Within revPBE, Ti3Sn in Pm-3m is found to have a formation energy per atom of -0.25 eV atom⁻¹.
SiWO5 in Pm was studied in PBEsol (remark: doubtful), where its direction-averaged hole mass m_h (harmonic mean) equals 3.575 m₀.
Within GLLB-SC, magnesia in P42/mnm is found to have a theoretical band gap E_g of 7.12 eV. As measured, MgO (Fm-3m) has a band gap of 7.8 eV.
hafnium monosilicide in Pnma (fixed TiSi cell) was studied in PBEsol, where its ⟨d_NN⟩ equals 2.452 Å and its average nearest-neighbor distance at the 7-coordinate Hf site equals 2.606 Å.
cadmium indium selenide in I-42m (under 1.5 GPa pressure) was studied in B3LYP, where its theoretical band gap E_g equals 1.83 eV. When CdIn2Se4 (P-42m) at ambient pressure is measured, the band gap is 1.55 eV (photocurrent spectral response in a photoelectrochemical cell).
Within PET-OMat-S (machine-learned potential), ZrTiSi4 in Amm2 is found to have an atomic volume of 15.6 Å³ per atom.
Within PBE, Fe2AlB2 in Cmmm is found to have a density of states N(E) averaged over approximately E_F ± 0.2 eV of 0.342 states/eV per atom, a degree of spin polarisation around E_F of -5.10 % and a maximum atom-resolved spin moment of 1.620 μ_B. Experimentally, it has an ordered moment of 1.4 μB (orthorhombic AlFe2B2 type, for Fe, neutron powder diffraction).
A sheet of SnSSe was studied in HSE06@PBE, where its theoretical band gap E_g equals 1.66 eV.
Within HSE06@PBE, Ga2AlP3 in I-4m2 (biaxially strained by -1% in the (110) plane) is found to have a theoretical band gap E_g of 2.17 eV.
CuCrTiTe4 in Ima2 was studied in MACE-MPA-0 (machine-learned potential) (remark: doubtful), where its lowest ω_opt(Γ) (< 0 if imaginary) equals 25.66 1/cm.
Ba3PBi in P-6m2 was studied in PBE+D3(BJ), where its theoretical band gap E_g equals 0.19 eV.
Within HSE06@PBE, cadmoselite (cadmium(II) selenide) is found to have a theoretical band gap E_g of 1.29 eV. Experimentally, it has a band gap of 1.74 eV (300 K).